DFT results

hybrid DFT (HSE06) predicts that MnWO4 (P2/c) (on the r2SCAN+D4 structure) (remark: on the structure from r²SCAN+D4) has an electronic permittivity of 4.92. Measurements on MnWO4 (P2/c) find an electronic permittivity of 5.48 (monoclinic wolframite-type, single crystal, along b, 10 K, polarized infrared reflectivity).
r2SCAN+rVV10 predicts that bcc Li has an isotropic shear modulus of 4.55 GPa, an isotropic Young's modulus of 12.2 GPa, an isotropic Poisson's ratio of 0.344, an elastic constant C11 of 14.4 GPa, an elastic constant C12 of 12.5 GPa and an elastic constant C13 of 12.5 GPa. When it is measured, the shear modulus is 4.24 GPa (bcc, 298 K), the Young's modulus is 11.5 GPa (bcc), the Poisson's ratio is 0.36 (bcc), the C11 is 13.5 GPa (cubic, single crystal, 298 K, adiabatic) and the C12 is 11.3 GPa (bcc, single crystal, 298 K, adiabatic).
vdW-DF-cx predicts that Heusler Ni2HfAl (Fm-3m, no. 225) has a spin moment of Ni of 0.00 μB.
BEEF-vdW predicts that Rb2CuCl4 (rubidium copper chloride) (Cmce, no. 64) has a lattice constant a of 16.006 Å, a lattice constant b of 7.384 Å and a lattice constant c of 7.382 Å. As measured, Rb2CuCl4 (Cmce) has a = 15.54 Å (295 K, neutron powder diffraction, on the paper's own axes).
vdW-DF2 predicts that delafossite CuFeO2 (R-3m, no. 166) (remark: without LO-TO splitting) has a highest zone-center phonon frequency of 587 cm-1. Measurements on it find a highest zone-centre phonon of 692 cm⁻¹ (delafossite 3R rhombohedral, single crystal, 300 K, polarized micro-Raman).
DFT-PBEsol gives dolomite (CaMg(CO3)2) a lattice constant a of 4.811 Å and a lattice constant c of 15.912 Å. In experiments on it, a = 4.806, c = 16.006 Å (dolomite).
r2SCAN0 predicts that SrBi2Nb2O9 (strontium bismuth niobium oxide) (Cmc2_1, no. 36) has a computed band gap of 4.7 eV. In the lab, SrBi2Nb2O9 (Cmc21) shows a band gap of 3.43 eV (orthorhombic).
vdW-DF3-opt2 gives CuNb3O8 (P21/c) a formation energy of -2.5 eV/atom.
B3LYP gives theta-Fe4Al13 (C2/m, no. 12) a formation energy of -0.2 eV/atom.
vdW-DF-cx gives Eu3In2P4 (Pnnm) a lattice constant a of 6.387 Å, a lattice constant b of 15.790 Å and a lattice constant c of 4.269 Å. Measurements on Eu3In2P4 (Pnnm) find a = 6.699, b = 16.097, c = 4.271 Å (90 K, diffraction, on the paper's own axes).
optB86b-vdW gives alpha-B6O a formation energy of -0.7 eV/atom.
r2SCAN+rVV10 predicts that HoVO4 (holmium vanadium oxide) (I4_1/amd, no. 141) (remark: 4f levels left out) has a computed band gap of 3.3 eV. Measurements on it find a band gap of 3.79 eV (optical absorption).